| crystal | symmetry | case | expt. | theory | remark | result |
|---|---|---|---|---|---|---|
| SnGe2Te3 | Cm | (010) surface, 8.5 Å film | - | GGA-PBEsol | - | CBM depth below vacuum 4.05 eV |
| ZB AsGa | - | neutral arsenic-on-gallium antisite, supercell size: 54 atoms | - | revPBE+D3 | doubtful | total spin moment m_s of the cell 0.002 Bohr magnetons |
| tetragonal Ag3Al4 | I4/mmm | neutral interstitial nitrogen atom, 35-atom supercell, Ag-rich conditions | - | PET-MAD-S 1.6 (machine-learned potential) | - | formation energy 0.02 eV |
| brezinaite (Cr3S4) | C2/m | - | volume = 15.71 Å³/atom (diffraction) | PET-OMat-S (machine-learned potential) | - | volume per atom 16.5 Å3/atom |
| zinc-blende CdSe | F-43m | (110) surface, slab thickness = 10.8 Å | CdSe (phase not stated): ionisation energy = 6.62 eV (single crystal, (110) face, 1x1 surface) | PBE+D4 | - | IP 5.66 eV |
| trigonal AlAs5Ga5Sb | P3m1 | - | - | r²SCAN | - | G_VRH 43.52 GPa; aggregate Young's modulus Y (VRH) 107.7 GPa; c11 132.3 GPa; c12 42.87 GPa; c13 27.30 GPa |
| tetragonal Br4Cs2Pd | P4/mmm | - | - | PET-OMAD-S (machine-learned potential) | - | highest zone-center phonon frequency of the computed cell 251.4 1/cm |
| tetragonal GaLaO4Sr | I4mm | substitutional zinc on the gallium site, 1 in every 5 substituted | - | revTPSS | - | total spin moment m_s of the cell 1 Bohr magnetons; maximum atom-resolved spin moment 0.137 Bohr magnetons |
| ZnGeN2 | R3m | (11-20) surface, 8.1 Å film | - | GGA-PBE | - | average nearest-neighbor distance 1.865 angstrom; slab thickness between the outermost nuclei 6.997 angstrom; shortest interatomic contact 1.757 angstrom |
| Cl6GeZn | - | two-dimensional crystal | - | GGA-PBE | - | CBM depth below vacuum 5.22 eV |
| C54 Si2Ti | Fddd | - | a = 4.8, b = 8.268, c = 8.552 Å (diffraction, on the paper's own axes) | r²SCAN | - | cell parameter a 4.785 angstrom; cell length b 8.239 angstrom; c lattice constant 8.519 angstrom |
| tetragonal Co12NbTa2W | I4/mmm | - | - | MACE-MPA-0 (machine-learned potential) | - | volume per atom 12.1 Å3/atom |